{"compound": "cadmium dichloride", "system": "point defect In_Cd in a sheet, with 25% indium", "method": "DFT (PBE)", "remark": "doubtful: the moment doesn't fit the electron count, so bands are partly filled on this k-mesh", "net spin moment of the cell [μB]": 0.875, "largest spin moment on one atom [μB]": 0.330}
{"compound": "orthorhombic CdZnO2", "space_group": "Pmc21", "system": "(010) face, film 12.0 angstroms in thickness", "method": "DFT (LDA)", "calculated band gap [eV]": 0.45}
{"compound": "C54 titanium disilicide", "space_group": "Fddd", "system": "(010) face, film 4.1 angstroms in thickness", "expt.": "TiSi2 (Fddd): work function = 3.95 eV", "method": "DFT (PBE)", "work function [eV]": 4.39}
{"compound": "willemite-II trisilicon tetranitride", "system": "neutral point defect Vac_N, N-rich environment, 28 atoms per supercell", "method": "DFT (PBE)", "remark": "doubtful: it includes the strain energy of another functional's geometry", "formation energy [eV]": 5.29}
{"compound": "rhombohedral dibismuth triselenide", "expt.": "volume = 28.38 Å³/atom (diffraction)", "method": "SevenNet-l3i5+D3(BJ) (machine-learned potential)", "volume [Å³ per atom]": 28.3}
{"compound": "rutile TiO2", "space_group": "P42/mnm", "system": "(110) surface, 6.4 Å film", "expt.": "TiO2 (rutile, P42/mnm): electron affinity = 4 eV (single crystal, vacuum-reduced n-type, derived using Au work function 4.9 eV, Au Schottky barrier height)", "method": "DFT (PBEsol)", "electron affinity [eV]": 5.08}
{"compound": "zinc-blende SnGe", "method": "DFT (PBE)", "lattice constant a [Å]": 6.220}
{"compound": "cubic calcium difluoride", "space_group": "Fm-3m", "system": "neutral point defect Vac_F, 24 atoms per supercell", "method": "revPBE", "net spin moment of the cell [μB]": 1, "largest spin moment on one atom [μB]": 0.149}
{"compound": "tetragonal Li2Zn2AsP", "space_group": "P-4m2", "method": "DFT (PBE)", "density [g/cm³]": 4.135, "mean distance to the nearest neighbour [Å]": 2.521, "mean distance from P to its 8 nearest neighbours [Å]": 2.516, "mean distance from As to its 8 nearest neighbours [Å]": 2.560}
{"compound": "orthorhombic ScAlTa2O8", "space_group": "Imm2", "system": "point defect P_O (site 1 of 4), on 1 of 24 sublattice sites", "method": "mBJ", "net spin moment of the cell [μB]": 1, "largest spin moment on one atom [μB]": 0.390}
{"compound": "Sn2HfGeN4", "space_group": "Cm", "system": "Sb substituting for Ge, 1 in 4", "method": "DFT (PBE)", "remark": "doubtful", "net spin moment of the cell [μB]": 0.996}
{"compound": "tetragonal BaSrHfZrO6", "space_group": "I-4", "system": "(100) face, film 5.9 angstroms in thickness", "method": "revTPSS", "calculated smallest direct gap [eV]": 3.879}
{"compound": "K2SBr3I3", "space_group": "R3m", "method": "PBE+D3(BJ)", "calculated band gap [eV]": 0.58}
{"compound": "rhombohedral Al4C3", "space_group": "R-3m", "system": "(11-20) surface, 8.3 Å film", "method": "DFT (PBEsol)", "mean distance to the nearest neighbour [Å]": 1.959, "distance between the film's outermost nuclei [Å]": 6.881, "shortest distance between two atoms [Å]": 1.922}
{"compound": "tetragonal Nb4N5", "space_group": "I4/m", "system": "(001) face, film 4.3 angstroms in thickness", "method": "DFT (PBE)", "work function [eV]": 3.25}
{"compound": "tetragonal Si3CGe2", "space_group": "I-4m2", "system": "neutral point defect Vac_Ge, 30-atom simulation cell, with respect to the elemental phases", "method": "vdW-DF-cx", "remark": "doubtful: it includes the strain energy of another functional's geometry", "formation energy [eV]": -0.68}
{"compound": "GeBi3SbTe7", "space_group": "P3m1", "system": "neutral O interstitial, 36-atom cell", "method": "rVV10", "calculated widest gap near the Fermi level [eV]": 0.408, "calculated gap between filled and empty levels [eV]": 0.408}
{"compound": "rhombohedral PbSiC2", "space_group": "R3m", "system": "(11-20) face, film 10.2 angstroms in thickness", "method": "rSCAN", "electron affinity [eV]": 3.64}
{"compound": "monoclinic hafnium(IV) oxide", "space_group": "P21/c", "system": "point defect N_O (4-fold site), on 1 of 16 sublattice sites", "method": "DFT (r2SCAN)", "net spin moment of the cell [μB]": 1, "largest spin moment on one atom [μB]": 0.502}
{"compound": "monoclinic InSb2S4Cl", "space_group": "C2/m", "system": "free-standing 2D crystal, layer count 1", "method": "PBE+D3(BJ)", "ionization potential [eV]": 6.05}
{"compound": "SnPtSe4", "system": "sheet", "method": "hybrid DFT (HSE06)", "electron affinity [eV]": 4.54}
{"compound": "tetragonal TiCrN2", "space_group": "P4/mmm", "system": "(110) face, film 8.4 angstroms in thickness", "method": "DFT (PBE)", "net magnetic moment [μB per atom]": 0.69}
{"compound": "Zr2TiN3", "space_group": "P-3m1", "method": "MACE-MPA-0 (machine-learned potential)", "volume [Å³ per atom]": 11.4}
{"compound": "monoclinic CsSbO2", "space_group": "C2/c", "system": "(001) face, film 4.7 angstroms in thickness", "method": "DFT (PBEsol)", "calculated band gap [eV]": 2.47}